Computed values

Compound; Symmetry; Case; lab value; Theory; Remark; Result
Mn4 Nb2 O9; #165; -; static permittivity 16 (ordered corundum-type, ceramic, at microwave frequencies); r²SCAN+D3, with HSE06's ε∞; D3 may have made this false; static permittivity 18.9
O5 P1 Rb1 Ti1; #33; -; -; B3LYP; -; "isotropic shear modulus 51.0 GPa; isotropic Young's modulus 127 GPa; isotropic Poisson's ratio 0.246; elastic constant C11 152 GPa; elastic constant C12 44.8 GPa; elastic constant C13 47.0 GPa"
B20 CoSi; P213; -; -; LAK; in its own antiferromagnetic order; net moment 0.00 μB/atom
alpha-Pt2Si; -; -; volume 15.49 Å³/atom (diffraction); OFR2; -; volume 15.3 Å³/atom
monoclinic Sm2O3; -; at the r²SCAN equilibrium geometry; Sm2O3 (B-form, C2/m): optical gap 5.04 eV (film, 298 K, UV absorption edge); B3LYP; 4f levels left out; calculated least direct gap 5.80 eV
Fe2 P1; #189; -; saturation moment per atom 0.9567 μB (hexagonal Fe2 P1 type, magnetisation); revPBE; -; net moment 1.00 μB/atom
pyrite-type MnTe2; -; -; formation enthalpy -30 kcal/mol, or -0.434 eV/atom (298 K); optB88-vdW; -; energy of formation -0.12 eV/atom
Rb4Ge(P2S6)2; C2/c; -; -; optB88-vdW; -; energy of formation -0.74 eV/atom
BaGa4Se7; Pc; -; a = 7.625, b = 6.511, c = 14.702 Å (X-ray diffraction, on the paper's own axes); HSE06+D3; -; "lattice constant a 7.563 Å; lattice constant b 6.452 Å; lattice constant c 14.515 Å; cell angle β 121.15 degrees"
altaite (PbTe); -; -; a = 6.45 Å (286 K); revPBE; -; lattice constant a 6.630 Å
GdB6; Pm-3m; -; -; PBE0; in its own antiferromagnetic order; net moment 0.00 μB/atom
Cd1 Cs2 Se8 Sn3; #19; -; volume 33.44 Å³/atom (293 K, diffraction); DFT-PBEsol; -; volume 33.0 Å³/atom